{"formula": "Y3Sc2GaN6", "sg": "P3m1, trigonal", "case": "-1.6% biaxial strain in the (11-20) plane", "xc": "DFT-PBEsol", "unit-cell parameter a [angstrom]": 3.264, "c-axis lattice parameter [angstrom]": 15.62, "volumetric mass density [g/cc]": 5.804, "mean nearest-neighbour (NN) spacing [angstrom]": 2.260, "shortest N nearest-neighbour distance [angstrom]": 2.145, "longest N–neighbour distance in the first coordination sphere [angstrom]": 2.382}
{"formula": "Hf2FePt3", "sg": "R-3m", "xc": "MACE-MPA-0 (machine-learned potential)", "V/N [Å3/atom]": 16.7}
{"formula": "InAlPAs", "sg": "Pmm2", "case": "+1% uniaxial strain along [001], other dimensions held", "xc": "GLLB-SC", "calculated minimum vertical band gap [eV]": 1.992}
{"formula": "B2 WMo", "sg": "Pm-3m", "xc": "vdW-DF-C09", "V/N [Å3/atom]": 15.6}
{"formula": "Bi2ScSbSe2Te4", "case": "ultrathin sheet, +1.5% biaxial strain in its plane", "xc": "DFT-PBE", "remark": "doubtful", "E_vac − E_CBM [eV]": 4.67}
{"formula": "CsHgF3", "sg": "Pm-3m", "case": "on the lattice of CsPbF3", "xc": "DFT-PBE", "calculated VBM–CBM gap [eV]": 0.60}
{"formula": "GeSiN2O", "sg": "Cm, monoclinic", "case": "-2.25% biaxial strain in the (001) plane", "xc": "DFT-PBE", "remark": "doubtful", "total energy per atom referenced to zero strain [meV per atom]": 12.10}
{"formula": "TiHf2NbO8", "sg": "C2/m, monoclinic", "xc": "BLYP", "remark": "doubtful", "density of states within about 0.4 eV of the Fermi energy [states/eV per atom]": 0.308, "DOS spin polarization near EF [%]": 54.16}
{"formula": "rock salt AlN", "xc": "DFT-r2SCAN", "Voigt–Reuss–Hill shear modulus [GPa]": 243.5, "aggregate Young's modulus Y (VRH) [GPa]": 565.5, "elastic stiffness c11 [GPa]": 476.6, "elastic stiffness c12 [GPa]": 179.4, "elastic stiffness c44 [GPa]": 339.0, "experimental value": "AlN (P63mc): shear modulus = 130 GPa (polycrystal, ultrasonic), Young's modulus = 330 GPa (substrate ceramic)"}
{"formula": "WMoS2Se2", "case": "ultrathin sheet", "xc": "r2SCAN+D3(BJ)-ATM+SOC", "remark": "doubtful", "VBM depth below vacuum [eV]": 5.37}
{"formula": "monoclinic GaAlO3", "case": "+4.5% shear strain between [001] and [010]", "xc": "DFT (LDA)", "calculated minimum vertical band gap [eV]": 3.424, "experimental value": "GaAlO3 (alloy, R-3c): band gap = 6.45 eV (film, XPS energy-loss onset)"}
{"formula": "Ba2HfZrTe6", "sg": "P-3m1, trigonal", "case": "at 2 GPa", "xc": "DFT-PBE", "unit-cell parameter a [angstrom]": 7.672, "c-axis lattice parameter [angstrom]": 6.502, "volumetric mass density [g/cc]": 6.563, "mean nearest-neighbour (NN) spacing [angstrom]": 3.060, "shortest Ba nearest-neighbour distance [angstrom]": 3.828, "longest Ba–neighbour distance in the first coordination sphere [angstrom]": 3.866}
{"formula": "fcc Nb", "xc": "DFT-PBEsol", "V/N [Å3/atom]": 18.1, "experimental value": "Nb (Im-3m): volume = 17.98 Å³/atom (diffraction)"}
{"formula": "Cs2MnO3", "sg": "Cmce, orthorhombic", "xc": "DFT-r2SCAN", "magnetic moment per atom [Bohr magnetons per atom]": 0.50}
{"formula": "gamma-Nb4N3", "sg": "I4/mmm", "case": "+1% biaxial strain in the (001) plane", "xc": "DFT-PBEsol", "density of states within about 0.2 eV of the Fermi energy [states/eV per atom]": 0.404, "total energy per atom referenced to zero strain [meV per atom]": 4.916, "average of the two in-plane principal stresses (tension taken as positive) [GPa]": 6.833}
{"formula": "Sn4S2SeTe", "sg": "Pmm2, orthorhombic", "case": "on the lattice of Pb4S2SeTe", "xc": "rev-vdW-DF2", "mean nearest-neighbour (NN) spacing [angstrom]": 2.708, "mean distance between the Sn site and its first-shell neighbors [angstrom]": 2.972}